yttrium lead carbide (Y₃PbC) [Pm3̄m, cubic] / r²SCAN / phonon-limited resistivity at 300 K along the best direction in r2SCAN 33.43 μΩ cm
Nb₃AsTeI₅ [Pm, monoclinic] / DFT-LDA / net magnetic moment 0.00 μB per atom
erbium nickel silicide (Er₃NiSi₃) [C2/m, monoclinic] / r²SCAN / bulk modulus 107 GPa
copper gold iodide (Cu₅AuI₆) [C222, orthorhombic] / optB86b-vdW / formation energy -0.07 eV per atom
cubic K2SiF6 [Fm-3m] / r²SCAN / density 2.82 g/cm³ / cohesive energy 4.71 eV/atom [measured: density 2.66 g/cm³ (cubic)]
HfTi2N [Cmmm] / PBEsol, Reuss's bound at 300 K / Reuss bulk modulus at 300 K by PBEsol 152 GPa
PbCl2-type thorium(IV) sulfide / HSE / volume 22.3 Å³ per atom [measured: volume 22.25 Å³/atom (diffraction)]
RbB2F7 [C2] / r²SCAN / volume 15.9 Å³ per atom
KLiSO4 [P31c] / r²SCAN / net magnetic moment 0.00 μB per atom
Li-Yb-In compound Li₂YbIn [Fm3̄m, cubic] / r²SCAN / volume 21.0 Å³ per atom
lithium magnesium aluminum telluride (LiMg₂AlTe₄) [I4̄, tetragonal], carriers: holes / PBEsol, with HSE06's band energies / acoustic phonons' share of the holes' resistance, to the nearest 5% 10 % / holes' density-of-states mass on HSE06's bands 0.94 mₑ
BiAlBr6 [P-1] / HSE / calculated band gap 3.64 eV
LiBeGe [P4/nmm] / r²SCAN / phonon-limited resistivity at 300 K along the best direction 19.57 μΩ cm / ratio of the highest to the lowest resistivity by direction 4.67 / phonon-limited resistivity at 77 K by Ziman's formula in r2SCAN 4.35 μΩ cm / rise of the phonon-limited resistivity with temperature at 300 K in r2SCAN 0.382 % per K / Drude lifetime of the electrons at 300 K in r2SCAN 5.2 fs / plasma energy in r2SCAN 5.95 eV
In2SeS [R-3m] / r²SCAN / width of the clear window above the lowest plasmon 0.47 eV / width of the hyperbolic range of photon energy 0.00 eV / chroma C* 32 / lightness L* 44 / redness a* 5 / yellowness b* -32
barium molybdenum oxide (Ba₂MoO₅) [P4mm, tetragonal] / r²SCAN / largest longitudinal piezoelectric stress coefficient e 3.00 C/m² / largest longitudinal piezoelectric strain coefficient d 29.5 pC/N / largest longitudinal piezoelectric voltage coefficient g 142.1 mV m/N / largest piezoelectric shear coefficient of any cut 56.0 pC/N / hydrostatic piezoelectric coefficient 32.1 pC/N / largest coupling k² of a plate's longitudinal thickness vibration 31.8 %
NaNiP3 [Cmmm], no spin / r²SCAN / volume 15.8 Å³ per atom
Li-Pt-Ag compound LiPt₂Ag₂ [R3̄m, rhombohedral] / r²SCAN / resistivity at 300 K 4.5 μΩ cm
sodium barium magnesium phosphide (Na₂BaMgP) [P4/nmm, tetragonal] / r2SCAN+rVV10 / width of the hyperbolic range of photon energy 0.00 eV / chroma C* 36 / lightness L* 67 / redness a* 11 / yellowness b* 34 / least plasma energy over polarisations 1.57 eV
calcium zirconium sulfide (CaZrS₂) [R3̄m, rhombohedral] / r²SCAN / share of sunlight that a flat surface absorbs 43 % / plasmonic quality −ε1/ε2 at 633 nm 0.15 / reflectance at 633 nm 55 % / transmittance of daylight through a film 10 nm thick 46 % / contrast of the reflectance between polarisations at 633 nm 8 points / ratio of the second-greatest to the greatest of the three principal plasma energies 1
ThB₂ (thorium diboride) [P6/mmm, hexagonal] / r²SCAN / formation energy -0.48 eV per atom
SrAl2SiP [P3m1] / phonons alone in PBEsol, at 300 K / mean free path of electrons at 300 K 7.0 nm
gallium tin iodide (GaSn₂I₅) [I4/mcm, tetragonal] / r2SCAN+rVV10 / formation energy -0.43 eV per atom
potassium nickel arsenide (KNiAs) [P4/nmm, tetragonal] / r2SCAN+rVV10 / spin polarisation of the current, negative for the minority spin 0.0 % / root-mean-square Fermi velocity 4.10 10⁵ m/s / lowest plasma frequency of any direction 1.63 eV / resistivity times mean free path 13.6 10⁻¹⁶ Ω m² / resistivity times mean free path, along the best axis 10.0 10⁻¹⁶ Ω m² / resistivity times mean free path, along the worst axis 49.4 10⁻¹⁶ Ω m²
BaO (barium monoxide) [F4̄3m, cubic] / r²SCAN / density-of-states mass of the electrons 0.42 mₑ / electron mass in the lightest direction 0.42 mₑ / electron mass in the heaviest direction 0.42 mₑ / electrons' distance to the next band at their edge 4.78 eV / density-of-states mass of the holes 8.33 mₑ / hole mass in the lightest direction 2.37 mₑ [measured: BaO (phase not stated): electron mass 0.86 m_e (500 to 700 K, polaron, Hall mobility)]
RbPbBr₃ (rubidium lead tribromide) [P4/mbm, tetragonal] / r2SCAN+rVV10 / density 4.63 g/cm³ / energy above competing phases 41 meV/atom / cohesive energy 3.09 eV/atom
thorium germanide (Th₄Ge₃) [I4̄3d, cubic] / PBEsol, quasi-harmonic to first order / mean linear thermal expansion at 300 K by PBEsol 8.4 10⁻⁶/K / mean linear thermal expansion from 300 to 1000 K by PBEsol 8.8 10⁻⁶/K / mean Grüneisen parameter at 300 K by PBEsol 1.39 / thermal pressure coefficient at 300 K by PBEsol 2.20 MPa/K
CaSn(AsO4)2 [C2/m] / r²SCAN / volume 13.6 Å³ per atom
calcium iridium silicide (CaIr₂Si₂) [I4/mmm, tetragonal] / r2SCAN+rVV10 / width of the hyperbolic range of photon energy 0.00 eV / chroma C* 7 / lightness L* 73 / redness a* -2 / yellowness b* 7 / least plasma energy over polarisations 4.24 eV
Na-Pd-Pb compound NaPdPb [P2₁/m, monoclinic] / GGA-PBEsol / density 7.47 g/cm³ / states at Fermi level 0.40 per eV per atom
CsAlF₄ (caesium tetrafluoroaluminate) [P6̄2m, hexagonal] / r²SCAN / net magnetic moment 0.00 μB per atom
Zr-In compound ZrIn₃ [I4/mmm, tetragonal] / r²SCAN / density 8.12 g/cm³ / energy above competing phases -14 meV/atom / cohesive energy 3.55 eV/atom / states at Fermi level 0.28 per eV per atom
KSn₃SbTe₅ [R3m, rhombohedral] / r2SCAN+rVV10 / density 5.76 g/cm³ / energy above competing phases 1 meV/atom / cohesive energy 3.08 eV/atom